DFT results

We ran r²SCAN on cubic zinc(II) sulfide and found that its cohesion energy is 3.19 eV atom⁻¹. In experiments on it, the cohesive energy is 3.17 eV per atom (sphalerite).

When thallium gallium ditelluride [I4/mcm] is calculated with LAK, the V/N is 35.0 A^3/atom. In the lab, TlGaTe2 (I4/mcm) shows a volume of 30.48 Å³/atom (diffraction).

When zincblende mercuric telluride is calculated with RPBE, the ΔH_f is -0.06 eV atom⁻¹. When HgTe (F-43m) is measured, the formation enthalpy is -33.9 kJ/mol (298 K).

We ran vdW-DF-cx on trippkeite copper(II) metaarsenite and found that its bulk modulus B_0 is 34 GPa.

We ran OFR2 on Heusler Pd₂MnSn and found that its V/N is 15.9 A^3/atom. Experiment gives Pd2MnSn (Fm-3m) a volume of 16.25 Å³/atom (diffraction).

We ran r2SCAN0 on rocksalt zirconium monocarbide and found that its characteristic Debye temperature Θ is 747 K. As measured, it has a Debye temperature of 649 K (calorimetric, per gram-atom basis, average or preferred value, low-temperature heat capacity).

When Ruddlesden-Popper Sr2TiO4 [I4/mmm] is calculated with LAK, the V/N is 13.9 A^3/atom. Measurements on Sr2TiO4 (I4/mmm) find a volume of 13.58 Å³/atom (diffraction).

When indium orthovanadate [Cmcm] is calculated with PBEsol, the bulk modulus B_0 is 82 GPa. As measured, it has a bulk modulus of 69 GPa (powder, synchrotron X-ray diffraction in a diamond-anvil cell).

When Tl₂TeI₆ [P2₁/c] is calculated with rev-vdW-DF2, the V/N is 40.3 A^3/atom. Experimentally, it has a volume of 40.12 Å³/atom (diffraction).

When bcc niobium metal is calculated with r²SCAN, the stiffness matrix element C33 is 251 GPa, the stiffness matrix element C44 is 11.0 GPa and the stiffness matrix element C66 is 11.0 GPa. In experiments on it, the C44 is 29.3 GPa (single crystal, 298 K).

When orthorhombic beryllium silicon nitride [Pna2₁] is calculated with r2SCAN+D4, the V/N is 8.3 A^3/atom. In the lab, it shows a volume of 8.36 Å³/atom (diffraction).

We ran MS2 on CuP2 [P21/c] and found that its V/N is 15.8 A^3/atom. In experiments on it, the volume is 16.14 Å³/atom (diffraction).

When beryllium telluride [F4̄3m] is calculated with BLYP, the V/N is 23.8 A^3/atom.

We ran HSE06 on PrScO3 [Pnma] (remark: 4f levels left out) and found that its calculated direct gap E_g^dir is 6.11 eV. In experiments on PrScO3 (Pnma), the band gap is 4.74 eV.

We ran rev-vdW-DF2 on 1T-CrTe2 [P-3m1] and found that its Cr spin magnetic moment m_s is 2.67 μB.

When C16 Zr₂Ni [I4/mcm] is calculated with PBEsol, the a-axis length is 6.423 angstrom and the c lattice constant is 5.144 angstrom. When Zr2Ni (I4/mcm) is measured, a = 6.47, c = 5.24 Å (CuAl2 type, X-ray diffraction).

We ran r2SCANh on Na₂ZnSn₂S₆ [Fdd2] (on the r2SCAN+rVV10 structure) and found that its calculated direct gap E_g^dir is 2.83 eV. In the lab, Na2ZnSn2S6 (Fdd2) shows a band gap of 2.71 eV (orthorhombic).

When orthorhombic zinc silicon nitride [Pna2₁] is calculated with PBEsol, the ΔH_f is -0.91 eV atom⁻¹.

When ilmenite cobalt metatitanate (on the r2SCAN structure) is calculated with HSE06 (remark: on the structure from r²SCAN), the ion-clamped dielectric constant is 5.24. Measurements on it find an electronic permittivity of 5.18 (ilmenite, single crystal, in the basal plane, 300 K, far-infrared reflectivity fit).

We ran B3LYP on Cs2AgF4 [Cmce] and found that its magnetic moment is 0.14 μ_B/atom. Experimentally, it has a saturation moment per atom of 0.1143 μB (K2NiF4-type layered perovskite, powder, 5 K, field-magnetization scan).

We ran MACE-MPA-0 (a learned potential that was trained on PBE), at its own relaxed structure and not DFT's on orthophosphoric acid [P2₁/c] and found that its V/N is 11.3 A^3/atom. Experiment gives H3PO4 (P21/c) a volume of 9.77 Å³/atom (295 K, diffraction).

When titanium trisulphide [P2₁/m] is calculated with LAK (remark: without LO-TO splitting), the highest optical phonon frequency at Γ is 592 1/cm. As measured, it has a highest zone-centre phonon of 559 cm⁻¹ (Ag diatomic S-S stretch, Raman).

We ran rVV10 on CuSiO3·H2O [R-3] and found that its modulus of elasticity in shear (isotropic) is 38.5 GPa, its polycrystalline Young's modulus E is 101 GPa, its Poisson's ratio (polycrystalline average) is 0.314, its stiffness matrix element C11 is 144 GPa, its stiffness matrix element C12 is 68.2 GPa and its stiffness matrix element C13 is 58.1 GPa.

We ran RPBE on gamma-caesium lead iodide and found that its calculated energy band gap is 1.98 eV.

When Nd10OSe14 [I41/acd] is calculated with LAK, the a-axis length is 15.942 angstrom and the c lattice constant is 21.134 angstrom. In the lab, it shows a = 15.598, c = 20.629 Å (293 K, diffraction).

When SbAs [R3m] is calculated with PBE+D3, the V/N is 25.1 A^3/atom. In the lab, SbAs (R-3m) shows a volume of 25.35 Å³/atom (diffraction).

When monoclinic Cu₆Sn₅ is calculated with vdW-DF3-opt2, the bulk modulus B_0 is 85 GPa. Experimentally, Cu6Sn5 (C2/c) has a bulk modulus of 84.4 GPa (ultrasonic pulse-echo).

We ran RPA on gallium(III) bromide [P2₁/c] (on the r2SCAN+rVV10 structure) and found that its cohesion energy is 2.51 eV atom⁻¹. Experimentally, GaBr3 (phase not stated) has a cohesive energy of 2.64 eV per atom (heats of formation).

We ran HSE06+D3 on SbO2 [Pna21] and found that its calculated direct gap E_g^dir is 3.50 eV. As measured, it has a band gap of 3.26 eV (powder, UV-vis absorption at room temperature).

We ran r²SCAN on zincblende cuprous bromide and found that its stiffness matrix element C33 is 58.3 GPa, its stiffness matrix element C44 is 18.7 GPa and its stiffness matrix element C66 is 18.7 GPa. In the lab, CuBr (F-43m) shows a C44 of 14.7 GPa.

When antifluorite dimagnesium plumbide (on the r2SCAN structure) is calculated with PBEsol-1/2, the calculated direct gap E_g^dir is 1.08 eV.

When calcium zinc oxysulfide [P6₃mc] is calculated with LAK, the V/N is 17.7 A^3/atom.